Computed values

Na2CdSTe (P3m1), (11-20) surface, 6.8 Å film
functional: N12-SX
E_vac − E_VBM: 5.12 eV

tristrontium diarsenide (Sr3As2) (Immm, no. 71)
functional: HSE06
theoretical direct band gap: 0.816 eV

ordered Ta1.5Nb0.5VC3 (P4mm, no. 99), neutral C-site vacancy (next to 1 Nb and 5 Ta), 48-atom host supercell, chemical potentials taken from the elemental phases
functional: r²SCAN
defect formation energy: 0.66 eV

Al8P3As4Sb (Pm), neutral Al-on-Sb antisite, 64-atom cell, from the pure elements
functional: LDA
remark: doubtful: it includes the strain energy of another functional's geometry
defect formation energy: 1.98 eV

Hf-Ni-Al compound HfNiAl5 (P4/mmm, no. 123), neutral Ni self-interstitial, 28-atom host supercell, chemical potentials taken from the elemental phases
functional: r²SCAN+rVV10
defect formation energy: -0.55 eV

Co-Fe-Al compound Co2FeAl (I4/mmm, no. 139)
functional: r²SCAN
magnetic moment per atom: 1.25 μ_B/atom
observed: Co2FeAl (L2_1, Fm-3m): saturation moment per atom = 1.32 μB (4 K)

ordered AlP0.5As0.5 (Pmn21, no. 31), (100)-oriented surface, film thickness 3.9 Å
functional: PBEsol
electron affinity χ: 3.82 eV

Sc2SbSe (Pnma, no. 62), (001)-oriented surface, film thickness 13.4 Å
functional: HSE06
remark: doubtful: it includes the strain energy of another functional's geometry
surface energy per unit area: 1.33 J/m^2

Li-Ti-Fe-Pt compound LiTiFePt (F-43m, no. 216), (110)-oriented surface, film thickness 4.2 Å
functional: PBEsol
remark: doubtful
average nearest-neighbor distance: 2.471 Å
separation of the film's two opposite outermost atomic planes: 3.477 Å
shortest interatomic distance: 2.332 Å

TiRu5Si4 (P4/mmm), (110) surface, 8.3 Å film
functional: SOGGA
remark: doubtful: it includes the strain energy of another functional's geometry
surface energy per unit area: 2.26 J/m^2

Pd-Ag-Bi compound Pd6Ag5Bi (Cmmm, no. 65), (010)-oriented surface, film thickness 6.2 Å
functional: HSE06
remark: doubtful
N(E) within ~0.2 eV of EF: 0.219 states/eV per atom

La6Pd9Au3Si2Sb10 (P1, no. 1), pair in the middle configuration
functional: PET-OMAD-S (machine-learned potential)
pairwise interaction energy ΔE_int (positive = repulsive): -0.281 eV

Sc2In2GaN5 (C2/m), (100) surface, 13.8 Å film
functional: r²SCAN+SOC
workfunction: 5.26 eV

cubic antiperovskite Sr3NBi, P-on-N substitution, substituted fraction x = 1/7
functional: evGW0@PBEsol
theoretical largest energy gap near the Fermi level: 0.533 eV
theoretical energy gap between occupied and unoccupied states: 0.533 eV
observed: Sr3NBi (Pm-3m): optical gap = 0.89 eV (at an unstated temperature, by diffuse reflectance, on a powder)

L12 Fe3Ga (Pm-3m)
functional: r²SCAN
lattice parameter a: 3.642 Å
observed: a = 3.701 Å (diffraction)

Ba3Fe2AlO9 (P-3m1), Ca substituting for Ba (site 2 of 2), 1 in 9
functional: r²SCAN
remark: doubtful: the cells may differ in a second way, such as a distortion that only some of them made, so their differences needn't come from the stated change
substitution energy: -0.31 eV